DFT results

1. trigonal Cr3Fe3N2 (P321), 1 + 1 superlattice: hybrid DFT (HSE06) largest spin moment on one atom 2.952 μB
2. tetragonal CaMnO2 (P4/mmm), 1 + 1 superlattice: DFT (r2SCAN) (remark: not the ground state) largest spin moment on one atom 4.550 μB
3. FeCo4 (I4/m): DFT (PBEsol) largest spin moment on one atom 2.478 μB
4. tetragonal Rb2MnBr2Cl2 (I4/mmm), 1 + 1 superlattice: MGGAC (remark: not the ground state) largest spin moment on one atom 4.587 μB
5. orthorhombic CrMnO4 (Cmcm): r2SCAN+rVV10 (remark: not the ground state) largest spin moment on one atom 3.966 μB
6. cubic Sr2FeRuO6 (Fm-3m): DFT (r2SCAN) largest spin moment on one atom 3.978 μB
7. MgMnW2O8 (P2), 1 + 1 superlattice: r2SCAN+rVV10 (remark: not the ground state) largest spin moment on one atom 4.228 μB
8. monoclinic MnPtSe4 (C2/m): r2SCAN+rVV10 largest spin moment on one atom 3.476 μB
9. NpO2F2 (neptunyl difluoride), 2D sheet, two layers, parallel, O over F: rev-vdW-DF2 largest spin moment on one atom 1.089 μB, binding energy of the two layers 0.148 J/m²
10. CuAgAlFeS4 (P2), 2 + 2 superlattice: MVS (remark: not the ground state) largest spin moment on one atom 3.718 μB
11. Eu2Li2Te2HF (P-4m2), 1 + 1 superlattice: PBEsol+U largest spin moment on one atom 6.739 μB
12. MnWO4 (P2/c): PBEsol+U (remark: not the ground state) largest spin moment on one atom 4.643 μB; vs measured: ordered moment = 4.5 μB (wolframite, monoclinic P2/c, for Mn, 9 K, neutron diffraction)
13. wolframite-type manganese(II) molybdate (P2/c): DFT (LDA) largest spin moment on one atom 4.279 μB
14. rhombohedral CsGdSe2 (R-3m): PBEsol+U largest spin moment on one atom 6.876 μB
15. tetragonal Zn2VS4 (I-4): hybrid DFT (HSE06) largest spin moment on one atom 1.079 μB
16. tetragonal ordered Hf0.5Ti0.5Fe4Zn (P-4m2), 2 + 2 superlattice: DFT (r2SCAN) (remark: doubtful: differences from other cells or methods may come from unequal k-meshes, smearings or other settings) largest spin moment on one atom 2.039 μB